Computed values

| compound | symmetry | system | theory | remark | result | experiment |
|---|---|---|---|---|---|---|
| orthorhombic perovskite SrHfO3 | Pnma | Sc at the Hf position, substitution level 1/8 | PET-OMat-S (machine-learned potential) | - | energy of substitution 1.88 eV | - |
| rhombohedral InSbSTe2 | R3m | sheet, 1-layer-thick film | PBEsol+D3 | doubtful | valence band maximum below the vacuum level 5.32 eV | - |
| hexagonal Na2ZnTaO4 | P-6m2 | N at the O position (next to 3 Ta), 25% N-doped | TPSS | doubtful: the average over energy may be far from the value at the Fermi level itself, and can even change the other way | density of states N(E) averaged over approximately E_F ± 0.4 eV 0.057 states/eV per atom | - |
| monoclinic InGa2Sb3 | Cm | - | SevenNet-0 (machine-learned potential) | - | volume per atom 32.2 Å³ per atom | - |
| ZrGa2-type TiAl2 | - | - | PBEsol | - | density of states N(E) averaged over approximately E_F ± 0.2 eV 0.431 states/eV per atom | - |
| rhombohedral ordered InAs0.4Sb0.6 | R3m | - | PBEsol | - | Voigt–Reuss–Hill shear modulus 21.21 GPa; Young's modulus (Voigt–Reuss–Hill average) 55.24 GPa; C11 78.31 GPa; C12 33.33 GPa; C13 27.74 GPa; C33 84.95 GPa | - |
| trigonal TiS2 | P-3m1 | - | PBE+D3(BJ) | - | lattice parameter a 3.357 Å; lattice constant c 5.511 Å; theoretical density 3.457 g cm⁻³; nearest-neighbor distance averaged over all atoms 2.408 Å; average spacing between neighboring layers 5.511 Å | a = 3.412, c = 5.695 Å, density 3.22 g/cm³ (hexagonal) |
| VCrBr6 | - | sheet | MS2 | - | net magnetization 0.62 Bohr magnetons per atom | - |
| trigonal ordered In0.5Ga0.5S | P-3m1 | - | r²SCAN+D3(BJ) | - | calculated direct gap E_g,dir 1.442 eV | - |
| rhombohedral ordered Mg0.75Zn0.25O (11-20) surface | R-3m | 4.5 Å slab | HSEsol | - | calculated band gap 2.10 eV | - |
| rhombohedral YAlO3 | R-3c | - | PBEsol | - | volume per atom 10.1 Å³ per atom | YAlO3 (P63/mmc): volume 12.34 Å³/atom (diffraction) |
| trigonal Li2SnN2 | P-3m1 | - | PW91 | - | formation energy from the elements -0.40 eV atom⁻¹ | - |
| hexagonal ordered FeGe0.5Si0.5 | P-6m2 | Ga at the Si position (site 1 of 3), substitution level 1/9 | PBEsol | - | density of states N(E) averaged over approximately E_F ± 0.4 eV 0.764 states/eV per atom; spin polarization near the Fermi level -56.93 %; total spin moment per cell 21.93 μB; maximum local spin moment 1.296 μB | - |
| tetragonal InGa2P3 (100) surface | I-4m2 | 3.9 Å slab | LDA | - | valence band maximum below the vacuum level 5.49 eV | - |
| monoclinic ordered Ga0.5Al0.5As0.5Sb0.5 | Cm | Hg at the Ga position (next to 2 As and 2 Sb), substitution level 1/8 | PBE | - | energy of substitution 0.93 eV | - |
| 3R-WS2 | - | sheet, 2-layer | SevenNet-l3i5+D3(BJ) (machine-learned potential) | - | cleavage energy 0.57 J/m^2 | - |
| Th2AlH4 | I4/mcm | neutral Al vacancy, 42-atom cell, from the pure elements | PBEsol | - | ΔE_f 1.86 eV | - |
| tetragonal Ba2MnFeO6 | P4/mmm | F at the O position (next to 2 Mn), 8.33% F-doped | PBEsol | - | density of states N(E) averaged over approximately E_F ± 0.4 eV 0.306 states/eV per atom; spin polarization near the Fermi level 23.42 %; total spin moment per cell 14.15 μB; maximum local spin moment 2.832 μB | - |
| HfTiSi4 | F222 | (110) surface, 4.3 Å film | PW91 | doubtful: it includes the strain energy of another functional's geometry | surface energy σ 1.78 J/m^2 | - |
| trigonal LaLuO3 | P-3m1 | neutral Lu vacancy, supercell of 30 atoms | r2SCAN | - | calculated maximum gap around the Fermi energy 4.570 eV; calculated energy of the lowest unoccupied state relative to the highest occupied state 0.000 eV | LaLuO3 (Pnma): optical gap 5.6 eV (at an unstated temperature, on a single crystal) |
| monoclinic Ga2Al2SiO8 | Cm | - | LAK | - | calculated maximum gap around the Fermi energy 4.066 eV; calculated energy of the lowest unoccupied state relative to the highest occupied state 4.066 eV | - |
| trigonal Si6GeSn5 | P3m1 | Ga at the Sn position (site 5 of 5), substitution level 1/15 | rev-vdW-DF2 | doubtful: it includes the strain energy of another functional's geometry | energy of substitution -0.14 eV | - |
| orthorhombic Nb4SiTe4 | Pbam | sheet, 2-layer | HSE06 | doubtful: the step to a band edge, which was taken from another method's bands, may not hold here | valence band maximum below the vacuum level 5.09 eV | - |
| orthorhombic ordered Si0.5Sn0.5 (010) surface | Amm2 | 12.7 Å slab, dangling bonds saturated with H | LDA | - | valence band maximum below the vacuum level 4.52 eV | - |